Calculated properties

When monoclinic SrFe(TeO₃)₂ (C2/c) is calculated with r2SCAN+U, the volume is 18.3 Å³ per atom.

When cubic KSr₄Sb₃O₁₂ (Im3̄m) is calculated with r2SCAN meta-GGA, the volume is 14.2 Å³ per atom.

When trigonal YSc₂MgPt₂ intermetallic (P3̄m1) is calculated with r2SCAN meta-GGA, the volume is 20.4 Å³ per atom.

When orthorhombic zirconium tantalum arsenide ZrTaAs (Pnma) is calculated with r2SCAN meta-GGA, the volume is 18.1 Å³ per atom.

We ran r2SCAN meta-GGA on monoclinic Y₃CoGa₃ intermetallic (C2/m) and found that its volume is 21.6 Å³ per atom.

We ran r2SCAN meta-GGA on tetragonal Y₅Cu₂Ga intermetallic (I4/mcm) and found that its volume is 24.4 Å³ per atom.

As measured, EuCu3Fe4O12 (Im-3) has a volume of 10.02 Å³/atom (100 K, diffraction). When A-site-ordered perovskite EuCu₃Fe₄O₁₂ is calculated with r2SCAN+U, the volume is 10.1 Å³ per atom.

We ran r2SCAN meta-GGA on orthorhombic V₅Ru₆Pt intermetallic (Immm) and found that its volume is 13.6 Å³ per atom.

When rhombohedral RbK₃(NO₃)₄ (R32) is calculated with r2SCAN meta-GGA, the volume is 17.9 Å³ per atom.

We ran r2SCAN meta-GGA on VMnRuGa (P4mm) and found that its volume is 13.6 Å³ per atom.

We ran r2SCAN+rVV10 on trigonal Ac₂GeCl₂ (P3̄m1) and found that its volume is 31.4 Å³ per atom.

When monoclinic YMg₁₁Zn intermetallic (C2/m) is calculated with r2SCAN meta-GGA, the volume is 22.5 Å³ per atom.

We ran r2SCAN meta-GGA on monoclinic Zr₂TiNiPd₃As₄ (Pm) and found that its volume is 17.2 Å³ per atom.

When Ba3BiRh2O9 (P-3m1) is calculated with r2SCAN meta-GGA, the volume is 14.3 Å³ per atom.

We ran r2SCAN meta-GGA on NaPt3O6 (Cmmm) and found that its volume is 11.6 Å³ per atom.

We ran r2SCAN meta-GGA on tetragonal zirconium titanium copper silicide ZrTiCu₂Si₄ (P4mm) and found that its volume is 14.5 Å³ per atom.

When tetragonal TaMo₃ intermetallic (P4/nmm) is calculated with r2SCAN meta-GGA, the volume is 16.2 Å³ per atom.

When RbCrP2O7 (P21/c) is measured, the volume is 13.28 Å³/atom (298 K, diffraction). When monoclinic RbCrP₂O₇ (P2₁/c) is calculated with r2SCAN+U, the volume is 13.4 Å³ per atom.

When triclinic Ag₃Mg(AsO₄)₂ (P1) is calculated with r2SCAN meta-GGA, the volume is 14.8 Å³ per atom.

We ran r2SCAN meta-GGA on tetragonal FeRu₄Ga₃ intermetallic (I4/mmm) and found that its volume is 13.3 Å³ per atom.

We ran r2SCAN+rVV10 on monoclinic cesium chromium selenide Cs₃Cr₂Se₄ (C2/c) and found that its volume is 33.6 Å³ per atom.

When Li4Cr3VO8 (P2/m) is calculated with r2SCAN+U, the volume is 8.8 Å³ per atom.

We ran r2SCAN meta-GGA on orthorhombic Ba₂Ag₅GaAl₄ intermetallic (Amm2) and found that its volume is 22.1 Å³ per atom.

When orthorhombic TaNb₆Rh intermetallic (Amm2) is calculated with r2SCAN meta-GGA, the volume is 17.4 Å³ per atom.

When cubic BaCd intermetallic (Pm3̄m) is calculated with r2SCAN meta-GGA, the volume is 38.1 Å³ per atom.

We ran r2SCAN meta-GGA on tetragonal Hf₂MnPt₉ intermetallic (P4/mmm) and found that its volume is 15.7 Å³ per atom.

When tetragonal vanadium rhodium germanide VRh₆Ge (P4/mmm) is calculated with r2SCAN meta-GGA, the volume is 13.6 Å³ per atom.

When tetragonal barium copper tin phosphide BaCuSnP (P4/nmm) is calculated with r2SCAN+rVV10, the volume is 25.2 Å³ per atom.

When tetragonal Y₄ZrIn₅ intermetallic (P4/mmm) is calculated with r2SCAN meta-GGA, the volume is 25.3 Å³ per atom.

In experiments on LaZn4 (Cmcm), the volume is 20.01 Å³/atom (296 K, diffraction). We ran r2SCAN meta-GGA on LaZn4 (I4/mmm) and found that its volume is 19.4 Å³ per atom.

When rhombohedral LiIn(CO₃)₂ (R3̄) is calculated with r2SCAN meta-GGA, the volume is 9.9 Å³ per atom.

When triclinic lanthanum germanide La₂Ge₃ (P1̄) is calculated with r2SCAN meta-GGA, the volume is 25.2 Å³ per atom.